Q: What does GFN1-xTB (tight binding) give for GeSi<sub>4</sub>C<sub>4</sub>Sn (space group R3m) (biaxial ε<sub>∥</sub> = +0.8%, (0001) plane)?
A: The calculated energy gap is 0.00 eV.

Task: estimate the PW91 result for bismuth tantalate (space group I4<sub>1</sub>/a).
Answer: E<sub>form</sub> -2.26 eV per atom

Q: What does PBEsol give for ScCsNa<sub>2</sub>F<sub>6</sub> (space group I4/m)?
A: The electron band mass is 0.58 m_0.

Task: estimate the PET-MAD-S 1.6 (machine-learned potential) result for CsAgO (space group I4/mmm) (-2% biaxial strain in the (001) plane) (remark: without LO-TO splitting).
Answer: highest phonon wavenumber at q = 0 (without LO–TO splitting) 503 cm-1

Q: What does r²SCAN+D3(BJ) give for SnBr4 (space group P-43m)?
A: The ρ<sub>calc</sub> is 3.995 g/cm³, the average nearest-neighbor distance is 2.456 Å, the a is 5.669 Å and the mean radius of the first coordination shell around the bromine site is 2.456 Å.
When SnBr4 (P21/c) is measured, the density is 3.7 g/cm³ (298 K).

Task: estimate the PBE+U result for VRb<sub>2</sub>OF<sub>5</sub> (space group Cmcm).
Answer: E<sub>form</sub> -2.99 eV per atom

Task: estimate the PBE result for Co<sub>2</sub>NiSiGe (space group P-6m2) (biaxial ε<sub>∥</sub> = +3%, (0001) plane).
Answer: a 3.903 Å, c 4.899 Å, ρ<sub>calc</sub> 7.123 g/cm³, average nearest-neighbor distance 2.362 Å, minimum distance from Ge to its nearest neighbors 2.449 Å and longest Ge–neighbour distance in the first coordination sphere 2.560 Å

Task: estimate the HSEsol result for Ta<sub>3</sub>CuO<sub>8</sub> (space group Pmmn).
Answer: calculated E<sub>g</sub>^dir 1.782 eV

Q: What does PBEsol give for W<sub>5</sub>Ti<sub>2</sub> (space group Fmmm) (uniaxially strained by +1.5% along [001])?
A: The a is 3.132 Å, the lattice constant b is 4.465 Å, the c is 31.59 Å, the ρ<sub>calc</sub> is 15.26 g/cm³, the average nearest-neighbor distance is 2.727 Å and the minimum distance from W to its nearest neighbors is 2.727 Å.

Q: What does PBEsol give for a free-standing 2D crystal of GaAgSSe (lattice fixed to that of InGaSSe)?
A: The average nearest-neighbor distance is 2.392 Å, the out-of-plane distance between the outermost atoms is 4.385 Å and the mean bond length between the Ag site and its 4 nearest neighbours is 2.351 Å.

Q: What does PBE give for Ti<sub>2</sub>Hf<sub>2</sub>CN<sub>3</sub> (space group R3m) (biaxial ε<sub>∥</sub> = +1%, (0001) plane)?
A: The ε<sub>⊥</sub> (normal to the (0001) plane) is -0.616 %.

Task: estimate the PBEsol result for ordered In<sub>0.5</sub>Al<sub>0.5</sub>N (space group Pmc2<sub>1</sub>).
Answer: total energy with respect to the P3m1-ordered phase -81.21 meV atom⁻¹

Q: What does MS2 give for ordered In<sub>0.5</sub>Ga<sub>0.5</sub>P (space group Amm2)?
A: The calculated energy gap is 1.34 eV.
Experimentally, In0.5Ga0.5P (alloy, F-43m) has a band gap of 1.9 eV (295 K).

Q: What does HSE06 give for magnesium germanium nitride (space group P2<sub>1</sub>/c) (biaxial ε<sub>∥</sub> = +1%, (010) plane)?
A: The calculated energy gap is 3.67 eV.
When MgGeN2 (Pna21) is measured, the band gap is 4.28 eV (film, optical transmittance).

Task: estimate the r²SCAN result for calcite-type iron borate (space group R-3c) (uniaxially strained by +0.8% along [0001]) (remark: not the ground state).
Answer: largest on-site spin moment 4.212 μ_B, elastic strain energy 0.275 meV atom⁻¹ and uniaxial normal stress (compression negative) 1.544 GPa
Measurements on unstrained FeBO3 (R-3c) find an ordered moment of 4.7 μB (for Fe, at 77 K).

Q: What does SevenNet-0 (machine-learned potential) give for Co<sub>3</sub>Rh (space group P-6m2)?
A: The volume is 11.7 Å^3/atom.